According to DFT-PBEsol, InGaAlN3 in No. 36 ((010)-plane biaxial strain: +0.5%) has a maximum distance from In to its first-shell neighbors of 2.166 angstrom and an εzz (z normal to the (010) plane) of -0.362 %.

At the DFT-PBEsol level, LiC in No. 71 ((001)-plane biaxial strain: +1.2%) shows a static k value of 6.

At the HSE06@PBE level, SrMgS2 in No. 166 (-1% axial strain in the [11-20] direction) shows a theoretical minimum direct band gap of 4.111 eV.

According to MACE-MPA-0 (machine-learned potential), Ni6Al2BiSb in Pmm2 has a Hill shear modulus of 43.97 GPa, an aggregate Young's modulus Y (VRH) of 118.0 GPa, a νH of 0.342, a polycrystalline longitudinal sound velocity of 4.771 km/s, a shear sound speed (polycrystalline) of 2.336 km/s and a Debye temperature ΘD from the average sound velocity of 315.4 K.

At the DFT-PBE level, BaZrIn3Sn3 in No. 99 (same cell size and shape as CaZrIn3Sn3) shows a mean nearest-neighbour distance of 3.175 angstrom and an average Ba-site bond length (12 nearest neighbors) of 3.388 angstrom.

At the optB88-vdW level, MgCdZn2O4 in No. 6 shows a cell volume per atom of 13 Å³ per atom.

According to DFT-PBEsol, an atomically thin sheet of Ti4SeS7 (uniaxially strained by +1.5% along a shortest lattice vector) (remark: doubtful: the cells may differ in a second way, such as a distortion that only some of them made, so their differences needn't come from the stated change) has a mean nearest-neighbour distance of 2.376 angstrom, a distance from selenium to the closest atom in its first coordination shell of 2.467 angstrom, a maximum distance from Se to its first-shell neighbors of 2.599 angstrom and a lateral strain ε_lat (in-plane) of -0.444 %.

According to rev-vdW-DF2, AlB2N3 in No. 8 ((001)-plane biaxial strain: -2.4%) has a lattice constant a of 4.531 angstrom, a b lattice parameter of 7.750 angstrom, a unit-cell edge length c of 3.185 angstrom, a density ρ of 2.853 g cm⁻³, a mean nearest-neighbour distance of 1.502 angstrom and a distance from aluminum to the closest atom in its first coordination shell of 1.819 angstrom.

According to rigid-ion Morse (force field), MgZnAl4O8 in No. 216 ((001)-plane biaxial strain: +2.4%) has a cell volume per atom of 9 Å³ per atom.

According to PET-OMAD-S (machine-learned potential), Mg3Sb in No. 221 has a formation energy of -0.2 eV/atom.

According to PET-MAD-S 1.6 (machine-learned potential), BaSrGa8 in No. 12 (+2% strain along [100], no Poisson relaxation) has a strain energy per atom of 2.476 meV atom⁻¹ and a σ (uniaxial, tension positive) of 1.776 GPa.

According to rev-vdW-DF2, tungstenite (WS2) in No. 194 has a Hill shear modulus of 43.58 GPa, an aggregate Young's modulus Y (VRH) of 105.2 GPa, an elastic stiffness constant C11 of 244.0 GPa, an elastic stiffness constant C12 of 53.73 GPa and an elastic stiffness constant C13 of 10.82 GPa. Experimentally, WS2 (P63/mmc) has a Young's modulus of 302.4 GPa (monolayer).

According to DFT-PBE, In3GaN4 in No. 6 ((001)-plane biaxial strain: -1.5%) has a cell volume per atom of 15 Å³ per atom.

According to optB88-vdW, CrSBr in No. 59 (magnetic ordering: ferromagnetic) has a net magnetic moment μ of 1.0 μB per atom. Measurements on CrSBr (orthorhombic layered van der Waals, Pmmn) find a saturation moment per atom of 0.9167 μB (single crystal, in a saturating field, magnetization).

According to PBE+D3(BJ), SnO in No. 31 (+0.75% [001]/[100] shear strain) has a strain energy per atom of 0.084 meV atom⁻¹ and a shearing stress (τ) of 0.182 GPa.

According to DFT-PBE, Zn5S2SeTe2 in No. 21 has a hole eff. mass (directional harmonic avg.) of 0.251 m_0 and an energy relative to the ordered Imm2 structure of -0.481 meV atom⁻¹.

According to DFT-PBEsol, K2Li2AsBr in No. 160 (at p = 0.5 GPa) has a lattice constant a of 5.027 angstrom, a unit-cell edge length c of 25.93 angstrom, a density ρ of 2.167 g cm⁻³, a mean nearest-neighbour distance of 2.853 angstrom, a distance from bromine to the closest atom in its first coordination shell of 3.137 angstrom and a maximum distance from Br to its first-shell neighbors of 3.299 angstrom.

At the DFT-PBEsol level, MgZnSi2N4 in Pc (-1.2% uniaxial strain along [010]) shows a lattice constant a of 5.028 angstrom, a b lattice parameter of 5.201 angstrom, a unit-cell edge length c of 8.123 angstrom, a density ρ of 4.013 g cm⁻³, a mean nearest-neighbour distance of 1.822 angstrom and a distance from nitrogen to the closest atom in its first coordination shell of 1.741 angstrom.

At the DFT-PBEsol level, TiSiO4 in No. 216 shows an electron effective mass of 3.57 m_0.

According to PET-MAD-S 1.6 (machine-learned potential), Ge2Si in C2/m (-0.5% biaxial strain in the (001) plane) has a strain energy per atom of 0.502 meV atom⁻¹ and an average in-plane normal stress (+ tensile, − compressive) of -0.719 GPa.

At the B3LYP level, CdHgSSe in No. 156 ((0001)-plane biaxial strain: -3%) shows a theoretical energy band gap of 1.0 eV.

According to PBE+D3(BJ), Bi3SbSe3Te3 in No. 160 has a lattice constant a of 4.236 angstrom, a unit-cell edge length c of 58.35 angstrom, a density ρ of 7.517 g cm⁻³ and a mean nearest-neighbour distance of 2.983 angstrom.

According to SCAN, TiTaCu2 in No. 25 (remark: doubtful: it includes the strain energy of another functional's geometry) has a formation energy of 0.2 eV/atom.

According to rSCAN, an atomically thin sheet of Pt3TeS2Se3 (isotropic in-plane strain of -1%) has a valence band maximum below the vacuum level of 5.9 eV.